DFT results

Within PBEsol, W6AlGa2C3 [Cm] is found to have a polycrystalline P-wave velocity of 4.940 km s⁻¹, a transverse sound velocity v_t of the polycrystalline aggregate of 2.620 km s⁻¹ and a Debye temperature from elastic constants of 370.9 K.
Within HSE06, Ta2Ge [I4/mmm] (in the unit cell of Ta2Sn) is found to have a lowest optical-branch frequency at the BZ center (negative for an imaginary mode) of 131.5 cm^-1.
Within r2SCAN, Mg2NiAu4 [I4/mmm] is found to have an ab-plane electron-phonon resistivity at 300 K of 15.26 μΩ cm, a ρ_c (phonon-limited, 300 K) of 21.93 μΩ cm, a λ_e-ph of 0.225 and an electron mean free path λ (300 K) of 14.59 nm.
Within PBEsol, ZnHg2SSe2 [Cmc21] is found to have a ΔH_f of -0.4 eV atom⁻¹.
Within HSE06, V3CN2 [Ima2] is found to have a DOS within ~0.4 eV of E_F of 0.183 states/eV per atom.
Within rSCAN, TiSSe [P3m1] is found to have a DOS within ~0.2 eV of E_F of 0.203 states/eV per atom.
antiperovskite Sr3SnO [Pm-3m] (+1.2% biaxial strain parallel to (001)) was studied in r2SCAN+SOC, where its total energy per atom referenced to zero strain equals 2.536 meV/atom and its mean in-plane normal stress in the tension-positive convention equals 1.215 GPa.
Within LDA, Pb2AlTaO6 [Fm-3m] is found to have a ΔH_f of -2.7 eV atom⁻¹.
Ta2TiMoSi4 [Pmm2] was studied in PBEsol, where its bulk modulus B equals 185 GPa.
TiPSe [Immm] was studied in PBEsol (remark: without LO-TO splitting), where its highest optical phonon frequency at Γ equals 400 cm^-1.
Within HSE06, Rb2CdBr4 [I4/mmm] (remark: without LO-TO splitting) is found to have a highest optical phonon frequency at Γ of 148 cm^-1.
ScVN2 [R-3m] was studied in PBEsol, where its DOS within ~0.2 eV of E_F equals 0.450 states/eV per atom, its ⟨v_F⟩ equals 3.509 10⁵ m/s, its G_VRH equals 191.9 GPa, its E_Hill equals 467.0 GPa, its elastic stiffness c11 equals 516.5 GPa and its elastic stiffness c12 equals 139.4 GPa.
CaMgS2O8 [R-3] was studied in HSE06, where its calculated E_g^dir equals 8.259 eV.
MgV2S6 [C2/m] (biaxially strained by +3% in the (001) plane, cell otherwise fixed) was studied in PBEsol, where its total energy per atom referenced to zero strain equals 8.587 meV/atom and its mean in-plane normal stress in the tension-positive convention equals 1.898 GPa.
Within vdW-DF3-opt1, famatinite (Cu3SbS4) is found to have a ΔH_f of -0.3 eV atom⁻¹. Measurements on it find a formation enthalpy of -0.321 eV/atom (powder, 298 K, EMF).
Sc4AuCu3 [P4/mmm] was studied in PET-MAD-S 1.6 (machine-learned potential), where its volume equals 18 Å³ per atom.
Ca2Zn2S3Se [Pm] was studied in r2SCAN (remark: without LO-TO splitting), where its highest optical phonon frequency at Γ equals 316 cm^-1.
Within r2SCAN+D3(BJ), AgAlSe2 [P3m1] (on the lattice of AgAlS2) (remark: without LO-TO splitting) is found to have a highest optical phonon frequency at Γ of 437 cm^-1.
As4Se3 [R-3m] was studied in r2SCAN+D3(BJ), where its volume equals 23 Å³ per atom.
Within HSE06, Cs2CaH2F2 [I4/mmm] (at 2 GPa) (remark: without LO-TO splitting) is found to have a highest optical phonon frequency at Γ of 995 cm^-1.
Within LDA, CdPbGeO4 [Pmc21] (-0.8% biaxial strain in the (100) plane) is found to have a calculated bandgap of 0.0 eV.
Within WC, InAl2NP2 [I-4m2] (remark: doubtful: it includes the strain energy of another functional's geometry) is found to have a ΔH_f of -0.5 eV atom⁻¹.
Within SOGGA, VWAl [I4mm] is found to have a ρ_0λ within the basal plane of 17.56 10⁻¹⁶ Ω m² and a ρλ figure of merit for c-axis transport of 12.89 10⁻¹⁶ Ω m².
Within BEEF-vdW, Co3Al2Si [P4/mmm] is found to have a ΔH_f of -0.6 eV atom⁻¹.